First-principles data

C8H20Cu2I2N4S4 (space group P-1), +0.75% biaxial strain in the (010) plane
functional: rVV10
remark: doubtful: the cell isn't fully relaxed
V/N: 12.3 Å3/atom
measured: unstrained C8H20Cu2I2N4S4 (P-1): volume = 12.75 Å³/atom (296 K, diffraction)

PbCdSn2Se4 (space group Fmmm)
functional: PET-MAD-S 1.6 (machine-learned potential)
V/N: 26.8 Å3/atom

CrB-type VB
functional: PET-OMAD-S (machine-learned potential)
V/N: 8.9 Å3/atom
measured: volume = 9.43 Å³/atom (diffraction)

PuGa2 (space group P6/mmm)
functional: PBEsol
V/N: 19.3 Å3/atom